Simulation summary

MnRhNiAl in Pmmm, #47 by HSE06 → average DOS within approximately ±0.2 eV of the Fermi level 0.181 states/eV per atom, spin polarization around the Fermi energy 50.86 %, largest local spin magnetic moment μ_spin 4.063 μB
RbMgCrI₆ in P312, #149 by M08-HX → total magnetic moment per atom 0.33 μ_B/atom
CdZn₆Se₇ in R3m, #160 by PET-OMat-S (machine-learned potential) → lowest Γ-point phonon frequency excluding acoustic modes (imaginary reported as negative) 25.75 cm⁻¹
Pb₃SnSe₄ in C2/m, #12, at 3 GPa by MS0 → calculated Eg 0.00 eV
Zr5MnSb3 in P63/mcm, spins ferromagnetic by r²SCAN → average DOS within approximately ±0.4 eV of the Fermi level 0.678 states/eV per atom, spin polarization around the Fermi energy -8.38 %, largest local spin magnetic moment μ_spin 3.483 μB
Hf₃Zr₂CrN₆ in P2/m, #10, +1% uniaxial strain along [100] by PBEsol → average DOS within approximately ±0.4 eV of the Fermi level 0.480 states/eV per atom, largest local spin magnetic moment μ_spin 0.001 μB, E(ε) − E(0) 1.270 meV/atom, uniaxial tensile stress (negative in compression) 5.042 GPa
BFN (Ba₂FeNbO₆) in Fm3̄m, #225 by LDA (remark: doubtful: it includes the strain energy of another functional's geometry) → formation energy per atom -2.84 eV/atom
Ti₆In₂N in P3̄m1, #164 by PET-OMAD-S (machine-learned potential) → average volume per atom 15.8 Å³ per atom
TiSSe in Cc, #9 by LDA (remark: doubtful: it includes the strain energy of another functional's geometry) → ΔE relative to the I212121 configuration -0.944 meV/atom
Pt₇Co in Fm3̄m, #225 by r²SCAN → average DOS within approximately ±0.2 eV of the Fermi level 0.983 states/eV per atom, spin polarization around the Fermi energy -14.41 %, largest local spin magnetic moment μ_spin 2.356 μB
PbSnS2 in Amm2, +1% biaxial strain in the (001) plane, other dimensions held by r2SCAN+rVV10 → average nearest-neighbor distance 2.627 Å, smallest first-neighbour distance of sulfur 2.523 Å, maximum first-shell bond length around sulfur 2.949 Å
BiAlBr6 in R-3 by PBEsol (remark: doubtful) → hole effective mass (harmonic mean over directions) 2.144 mₑ
CoGaB₂O₆ in R3̄, #148, spins alternating (10-10) planes by HSE06 → calculated Eg 4.26 eV
CCl2F2 in Fdd2, at 1 GPa by B1WC → calculated Eg 7.41 eV
Sc2Se2S in R3m by rev-vdW-DF2 → hole effective mass (harmonic mean over directions) 0.506 mₑ, GH 21.37 GPa, Hill-averaged Young's modulus 53.68 GPa, elastic stiffness constant C11 105.5 GPa, elastic stiffness constant C12 26.84 GPa
TaRh₃B in Pm3̄m, #221, on the lattice of HfRh3B by HSE06 → calculated Eg 0.00 eV
PbPdPt₂O₆ in Cmmm, #65 by PBEsol → average volume per atom 12.4 Å³ per atom
Mo₄Au₃O₁₂ in Im3̄, #204, +2% biaxial strain in the (001) plane, other dimensions held by PBEsol → average DOS within approximately ±0.4 eV of the Fermi level 0.318 states/eV per atom, E(ε) − E(0) 14.24 meV/atom, average in-plane stress (σxx + σyy)/2 (tensile > 0) 9.655 GPa
Pb₂Hg₃SnS₆ in P3m1, #156 by PET-OMat-S (machine-learned potential) → lowest Γ-point phonon frequency excluding acoustic modes (imaginary reported as negative) -98.16 cm⁻¹
FeIr2 in C2/m, spins parallel by PBEsol → unit cell dimension a 9.648 Å, unit cell dimension b 2.686 Å, c-axis lattice parameter 6.249 Å, ρ 18.67 g/cm3, average nearest-neighbor distance 2.581 Å
SnGe₄Se₃Te₂ in I4mm, #107 by LAK (remark: doubtful: it includes the strain energy of another functional's geometry) → formation energy per atom -0.02 eV/atom
tungsten sulfide selenide (WSeS) in C2/m, #12, C2/m order with 55% unlike pairs by BEEF-vdW → calculated Eg 1.07 eV [measured: WSeS (P3m1): optical gap 1.89 eV (film, 1 layer, 4 K, reflectance contrast and photoluminescence)]
Nb2CoNi2Si4 in P3m1 by MGGAC → average DOS within approximately ±0.2 eV of the Fermi level 0.529 states/eV per atom
Ge₂SSe in Pmn2₁, #31, -0.8% biaxial strain in the (010) plane by LDA (remark: doubtful: it relaxed to a cell whose proportions differ from the given one's by over 8%) → hole effective mass (harmonic mean over directions) 0.209 mₑ, E(ε) − E(0) 1.266 meV/atom, average in-plane stress (σxx + σyy)/2 (tensile > 0) -1.039 GPa